First-principles data

Compound, Space group, Functional, Remark, Calculated band gap [eV], experimental value
CuGa₃As₂Se₂, P-4m2, DD-r2SCANH with spin-orbit coupling, -, 0.76, -
Cu16Zn7MnSn8S32, I-4, DFT-r2SCAN, -, 0.44, -
Hf₅Al₂C₃, R-3m, DFT-HSE06, -, 0.00, -
BiSc₃₁O₃₂(O₂)₁₆, Cm, DFT-HSE06, -, 4.43, -
Th₂Zr₃Ge₄, P2₁/c, DFT-r2SCAN, -, 0.00, -
Nd₂GeS, C2/c, DFT-HSE06, 4f levels left out, 0.00, -
Pb₅Hf₃Ti₂O₁₅, Cm, DFT-HSE06, -, 3.87, -
double perovskite Sr₂NdBiO₆, -, r2SCAN+rVV10, 4f levels left out, 2.62, -
YSBr, Pmmn, DFT-HSE06, -, 3.85, -
Sc₁₇AlIr₆O₃₆, P1, r2SCANh, -, 3.48, -
orthorhombic HoFeO₃, -, DFT-HSE06, 4f levels left out, 3.64, "band gap = 2.07 eV (orthorhombic GdFeO3-type perovskite, powder, 300 K, UV-Vis-NIR absorption)"
Rb2WO4, C2/m, G0W0 with spin-orbit coupling, -, 7.40, -
Li60Ta11PO60, C2/m, DFT-HSE06, -, 5.22, -
ZnIn₂GeP₄, I-42m, G0W0 with spin-orbit coupling, -, 1.69, -
Te₂SO₇, Pmn2₁, DFT-HSE06, -, 4.96, -
Cd₄ZnS₅, I-4m2, DFT-HSE06, -, 2.28, -